Simulation summary

We ran PET-OMat-S (machine-learned potential) on Li₃In (Fm-3m, no. 225) (lattice parameters set to Li₃Hg values) (remark: without LO-TO splitting) and found that its highest optical phonon frequency at Γ is 369 cm⁻¹.

We ran SCAN on LiPdGa₂ (Pm-3m, no. 221) (remark: doubtful: it includes the strain energy of another functional's geometry) and found that its enthalpy of formation is -0.5 eV/atom.

When CoPtPdZn (Pmm2, no. 25) is calculated with optB88-vdW (remark: doubtful: it includes the strain energy of another functional's geometry), the enthalpy of formation is -0.2 eV/atom.

We ran PBEsol on ordered In₀.₅Al₀.₅N (P3m1, no. 156) (uniaxially strained by -1.5% along [0001]) and found that its calculated VBM–CBM gap is 0.7 eV. In experiments on In0.5Al0.5N (alloy, wurtzite, P63mc), the optical gap is 2.56 eV (film, sputtered on sapphire, degenerate n-type 10^20-10^21 cm-3, Burstein-Moss shifted).

When MoSi2-type FeAl2 (I4/mmm) is calculated with PBEsol, the polycrystalline shear modulus in the Voigt-Reuss-Hill approximation is 116.0 GPa, the polycrystalline Young's modulus (Hill) is 279.1 GPa, the c11 is 279.5 GPa, the c12 is 96.19 GPa, the c13 is 111.1 GPa and the c33 is 217.9 GPa.

When ordered HfGe₀.₅Sn₀.₅ (R3m, no. 160) is calculated with PBE, the θD from the mean sound velocity is 235.5 K.

When EuRu₆Ga₃Ge (P-6m2, no. 187) is calculated with PBE+U, the lattice constant a is 7.129 Å and the unit-cell parameter c is 4.073 Å.

We ran LDA on NiCuAl6 (P-6m2) and found that its atomic volume is 15 Å3/atom.

We ran MACE-MPA-0 (machine-learned potential) on Li₂H₂PCl (Pm, no. 6) (remark: doubtful: it includes the strain energy of another functional's geometry) and found that its enthalpy of formation is -0.6 eV/atom.

When NbMoReWS₈ (Pmm2, no. 25) (-2% (010) biaxial strain) is calculated with LDA, the atomic volume is 16 Å3/atom.

When cubic Laves phase ZrCo₂ is calculated with PBE, the enthalpy of formation is -0.3 eV/atom. In experiments on ZrCo2 (Fd-3m), the formation enthalpy is -107 kJ/mol (298 K, direct synthesis calorimetry).

When Ga₂Al₂AsP₃ (Fmm2, no. 42) (ε = +2% along [010], all other strain components zero) is calculated with rSCAN, the directionally averaged hole effective mass (harmonic mean) is 0.257 m0.

We ran PBEsol+D3(BJ) on ZnGeN2 (R3m) and found that its atomic volume is 11 Å3/atom. In experiments on ZnGeN2 (Pna21), the volume is 11.40 Å³/atom (diffraction).

When Te₂SO₉ (Cmmm, no. 65) (under 16 GPa) is calculated with SevenNet-0 (machine-learned potential), the atomic volume is 12 Å3/atom.

When NaO (P42/mmc) is calculated with MACE-MPA-0 (machine-learned potential) (remark: without LO-TO splitting), the highest optical phonon frequency at Γ is 334 cm⁻¹. Experiment gives NaO (P-62m) a highest zone-centre phonon of 793 cm⁻¹ (powder, Raman spectroscopy).

When Cd4SiS6 (Cc) is calculated with PBEsol, the shortest bond length from Si to its first coordination sphere is 2.114 Å and the maximum first-shell bond length around silicon is 2.141 Å.

We ran PBEsol on Cd₂As₂O₇ (cadmium pyroarsenate) (Fd-3m, no. 227) and found that its enthalpy of formation is -1.2 eV/atom.

When BN (boron nitride) (P-6m2, no. 187) is calculated with LDA, the atomic volume is 9 Å3/atom. In experiments on BN (F-43m), the volume is 5.91 Å³/atom (diffraction).

We ran PBE on RbCuO (I4/mmm, no. 139) (initially I4/m) (remark: doubtful: it includes the strain energy of another functional's geometry) and found that its enthalpy of formation is -1.0 eV/atom.

We ran optB88-vdW on GaAlAsP (Pm, no. 6) (ε = -4.5% along [010], all other strain components zero) and found that its calculated VBM–CBM gap is 0.9 eV.

When Cd₅S₂Se₂Te (I-4m2, no. 119) is calculated with PET-OMAD-S+D3(BJ) (machine-learned potential), the wavenumber of the lowest-lying optical phonon at the Brillouin zone centre (negative if imaginary) is 27.06 cm⁻¹.

When PtMn (P4/mmm, no. 123) is calculated with SevenNet-l3i5 (machine-learned potential) (remark: not the ground state), the enthalpy of formation is -0.4 eV/atom.

When GeBi₂Sb₂Te₇ (P-3m1, no. 164) is calculated with LDA, the calculated VBM–CBM gap is 0.2 eV.

We ran PBE on VMo₃ (Cmmm, no. 65) and found that its atomic volume is 15 Å3/atom.

We ran PBEsol on Ni3Fe (R-3m) (-2.4% uniaxial strain along [0001]) and found that its DOS within ~0.2 eV of EF is 1.188 states/eV per atom, its average electron speed at the Fermi level is 2.730 10⁵ m/s, its DOS spin polarization near EF is -68.35 %, its maximum local spin moment is 2.454 μB, its strain energy is 7.961 meV per atom and its axial stress under uniaxial loading (tensile positive) is -9.732 GPa. In experiments on unstrained Ni3Fe (phase not stated), the ordered moment is 2.91 μB (for Fe).

We ran r²SCAN+rVV10 on ordered Ta₀.₂₅Nb₀.₇₅P (C2, no. 5) and found that its calculated VBM–CBM gap is 0.0 eV.

When a sheet of MoS2 (-1% uniaxial strain along a shortest lattice vector) is calculated with PET-OMAD-S (machine-learned potential) (remark: without LO-TO splitting), the highest optical phonon frequency at Γ is 463 cm⁻¹.

We ran MACE-MPA-0 (machine-learned potential) on ordered In₀.₈Ga₀.₂As (R3m, no. 160) and found that its c44 is 19.03 GPa.

We ran LDA on Bi₃InSeTe₅ (Cm, no. 8) and found that its atomic volume is 31 Å3/atom.

When Sb₂Se₂Te (R-3m, no. 166) (ε = -1.5% along [1-100], all other strain components zero) is calculated with HSE06@PBE, the calculated smallest valence-to-conduction band gap at the same k-point is 0.386 eV.

When defect chalcopyrite CdIn2Te4 (I-4) (+1.6% uniaxial strain along [001], other dimensions held) is calculated with HSE06, the calculated smallest valence-to-conduction band gap at the same k-point is 1.541 eV. Experiment gives unstrained CdIn2Te4 (I-4) a smallest direct gap of 1.25 eV (293 K, unpolarized, optical absorption).

We ran MACE-MPA-0 (machine-learned potential) on an atomically thin sheet of VGe₂As (-0.5% in-plane biaxial strain) and found that its strain energy is 0.221 meV per atom and its average in-plane stress σ2D (+ tensile, − compressive) is -0.229 N/m.